Simulation summary

Crystal  Space group  System  measured  Theory  Remark  Result
CaAu2SnS4  #23  n-type carriers  -  HSE06 + spin-orbit coupling  -  (PF/τ)_max (300 K) 3.1 ×10¹⁰ W/(m K² s); (PF/τ)_max (600 K) 7.7 ×10¹⁰ W/(m K² s); (PF/τ)_max (900 K) 12 ×10¹⁰ W/(m K² s)
orthorhombic Ni4B3  -  600 K  -  r2SCAN  -  ω at 50% κph accumulation 84 cm⁻¹; ω at 90% κph accumulation 198 cm⁻¹
AgMg3(CO3)4  #5  -  -  r2SCAN and HSE06  -  elastic stiffness constant C44 37.7 GPa; elastic stiffness constant C55 64.6 GPa; elastic stiffness constant C66 75.0 GPa; elastic stiffness constant C15 -21.4 GPa; elastic stiffness constant C25 -12.7 GPa; elastic stiffness constant C35 -40.5 GPa
TlClO3  #160  n-type carriers  -  HSE06 + spin-orbit coupling  -  Seebeck coefficient α for a doping density of 1e+18/cm³ at 600 K -692 μV K⁻¹; Seebeck coefficient α for a doping density of 1e+19/cm³ at 600 K -494 μV K⁻¹; Seebeck coefficient α for a doping density of 1e+20/cm³ at 600 K -301 μV K⁻¹; Seebeck coefficient α for a doping density of 1e+21/cm³ at 600 K -138 μV K⁻¹
NiV2O6  #12  600 K  -  r2SCAN+U  -  median group velocity of heat-carrying phonons along the direction of lowest thermal conductivity 2.1 km/s; median lifetime of the phonons responsible for heat conduction along the hardest heat-flow direction 0.78 ps
CaB2S4  #66  -  -  r2SCAN  -  Fröhlich α (electrons) 1.29; electron polaron binding energy Ep 52 meV; polaron effective mass m*p (electron) 0.75 m_0; mean LO phonon frequency ωLO 40 meV
S  #154  -  -  r2SCAN+rVV10 and r2SCAN  -  maximum squared thickness-shear coupling factor 0.0 %; maximum effective transverse piezoelectric coefficient e31,f 0.01 C/m²; maximum energy harvesting figure of merit 0 GPa
ullmannite-type BiIrTe  -  -  -  r2SCAN  -  mean LO phonon frequency ωLO 19 meV
Sr2OTe  #129  -  -  r2SCAN and r2SCAN+rVV10  -  highest LO frequency of the IR-active modes 471 cm⁻¹
MgTi2O5  #63  -  -  r2SCAN  -  vibrational free energy at 50 K 74 meV/atom; vibrational free energy at 100 K 73 meV/atom; vibrational free energy at 200 K 65 meV/atom; vibrational free energy at 298 K 51 meV/atom; vibrational free energy at 600 K -29 meV/atom; vibrational free energy at 1000 K -189 meV/atom
SbTeSe  #12  -  -  r2SCAN+rVV10  -  average phonon frequency ⟨ω⟩ 105 cm⁻¹; ΘD from the first moment of the phonon DOS 201 K; maximum phonon gap width Δω_max 46 cm⁻¹; E_ZPE 19.5 meV/atom; specific heat at constant volume at 298 K 0.222 J g⁻¹ K⁻¹
BaWN3  #12  -  -  r2SCAN + spin-orbit coupling  The undoped crystal's own electrons and holes change the coefficient by 10 μV/K or more up to 10¹⁸ per cm³ at 900 K, and the second set's often at heavier doping and lower temperature too. Those values hang on the gap, and on giving electrons and holes the same relaxation time. r2SCAN usually makes a gap too narrow. HSE06 gives these bands a gap of 2.02 eV  intrinsic Seebeck coefficient at 900 K with DOS scattering -128 μV K⁻¹
ZnGaAlSe4  #82  -  -  r2SCAN  signs depend on the cell's orientation  63 component of the linear electro-optic tensor r -2.76 pm/V; 41 component of the linear electro-optic tensor r -2.71 pm/V; 51 component of the linear electro-optic tensor r 0.37 pm/V; 13 component of the linear electro-optic tensor r 0.32 pm/V
CaCu2O4  I41/a  electrons  -  r2SCAN + spin-orbit coupling  The undoped crystal's own electrons and holes change the coefficient by 10 μV/K or more up to 10¹⁹ per cm³ at 900 K, and the second set's often at heavier doping and lower temperature too. Those values hang on the gap, and on giving electrons and holes the same relaxation time. r2SCAN usually makes a gap too narrow  Seebeck coefficient α for a doping density of 1e+18/cm³ at 600 K -703 μV K⁻¹; Seebeck coefficient α for a doping density of 1e+19/cm³ at 600 K -511 μV K⁻¹; Seebeck coefficient α for a doping density of 1e+20/cm³ at 600 K -314 μV K⁻¹; Seebeck coefficient α for a doping density of 1e+21/cm³ at 600 K -130 μV K⁻¹
Sm2O3  #206  -  highest zone-centre phonon = 554 cm⁻¹ (powder, Raman)  r2SCAN  without LO-TO splitting  highest optical phonon frequency at Γ 566 cm⁻¹
ZnInMoO4  #74  -  -  r2SCAN+U  -  1D u_rms(Zn) at 298 K 0.077 Å; 1D u_rms(In) at 298 K 0.067 Å; 1D u_rms(Mo) at 298 K 0.062 Å; 1D u_rms(O) at 298 K 0.074 Å